Simulation summary

C18H10Cl2O2S2 (space group P-1, #2), at 1 GPa / r²SCANh / theoretical band-gap energy: 1.94 eV [experiment: C18H10Cl2O2S2 (P-1) at ambient pressure: optical gap = 2.08 eV (295 K, optical spectroscopy)]
Mo8Nb2Ta (space group C2/m, #12), +1% biaxial strain in the (001) plane / HSE06 / theoretical band-gap energy: 0.00 eV
Hf4NbS8Te2 (space group P3m1), +1% uniaxial strain along [11-20] / HSE06 / theoretical band-gap energy: 0.00 eV
Ti2NbZr3Ge4 (space group Amm2, #38), -0.8% biaxial strain in the (100) plane / WC / theoretical band-gap energy: 0.00 eV
Ba2LaSbO6 (space group Fm-3m) / HSE06 / theoretical band-gap energy: 5.90 eV
ZrHgAg2S2Te2 (space group C2, #5) / HSE06 / theoretical band-gap energy: 1.11 eV
Ga7CdBa2 (space group P-4m2, #115) / r²SCAN / theoretical band-gap energy: 0.00 eV
Nb3TaAsP3 (space group Cm, #8), at 10 GPa / optB88-vdW / theoretical band-gap energy: 0.00 eV
Cu3NbTi3 (space group R3m, #160) / PBEsol / theoretical band-gap energy: 0.00 eV
Ni5Ba6O15 (space group R32, #155), +2% biaxial strain in the (10-10) plane, other dimensions held / PBEsol (remark: doubtful: the gap is so narrow that the bands may be crossed or inverted) / theoretical band-gap energy: 0.03 eV
NiCa2N2 (space group C2/m, #12), +1% uniaxial strain along [010] / PBEsol / theoretical band-gap energy: 0.00 eV
C18H12N6NiS4 (space group P-1, #2), at 3 GPa / HISS / theoretical band-gap energy: 2.24 eV
NiIrRu4 (space group P3m1, #156) / r²SCAN+rVV10 / theoretical band-gap energy: 0.00 eV
Fe2SrBaO6 (space group P4/mmm, #123), +4.5% shear strain between [001] and [100] / HSE06 / theoretical band-gap energy: 0.00 eV
CuMo7 (space group I4/mmm, #139) / PBEsol / theoretical band-gap energy: 0.00 eV
gallium(III) arsenide (GaAs) (space group P63/mmc, #194), on the lattice of AlAs / PBEsol / theoretical band-gap energy: 0.00 eV [experiment: unstrained GaAs (F-43m): band gap = 1.51 eV (77 K, photoluminescence peak)]
Zn5AgIr2 (space group I4/mmm, #139), +1% uniaxial strain along [100], other dimensions held / LDA / theoretical band-gap energy: 0.00 eV
TiBi2SrO6 (space group R3, #146), at 3 GPa / HSE06 / theoretical band-gap energy: 4.00 eV
LaFCl2 (space group P63/mmc, #194) / DD-PBE0 / theoretical band-gap energy: 7.24 eV
Rh2LaSi2 (space group I4/mmm, #139) / PBEsol+SOC / theoretical band-gap energy: 0.00 eV
ZrTi2Se2Te4 (space group P3m1, #156), -0.8% biaxial strain in the (0001) plane / LDA / theoretical band-gap energy: 0.00 eV
Ag3K3SbAs (space group R3m, #160), at 1.5 GPa / HISS / theoretical band-gap energy: 1.86 eV
Zr7Hf (space group Immm, #71) / WC / theoretical band-gap energy: 0.00 eV
Al2Co8MoW (space group P3m1, #156) / PBEsol / theoretical band-gap energy: 0.00 eV
TlK2PO4 (space group Imm2, #44), +1.5% biaxial strain in the (001) plane, other dimensions held / DD-RSH-CAM / theoretical band-gap energy: 6.80 eV
In2Ir (space group Fm-3m, #225), on the lattice of IrPb2 / vdW-DF2 / theoretical band-gap energy: 0.00 eV
In3BP4 (space group Amm2, #38) / HSE06 / theoretical band-gap energy: 0.73 eV
VMo2NbS8 (space group P2/m) / r²SCAN+rVV10 / theoretical band-gap energy: 0.00 eV
Ga2MnSr2O6 (space group R-3m, #166), at 5 GPa / HSE06 / theoretical band-gap energy: 0.52 eV
Pd6ZrLa (space group P4/mmm, #123), +1.5% uniaxial strain along [100] / r²SCAN-L / theoretical band-gap energy: 0.00 eV
NaHg (space group Cmcm), at 1 GPa / optB88-vdW / theoretical band-gap energy: 0.00 eV
InNiY (space group P-62m, #189), +3% biaxial strain in the (10-10) plane, other dimensions held / WC / theoretical band-gap energy: 0.00 eV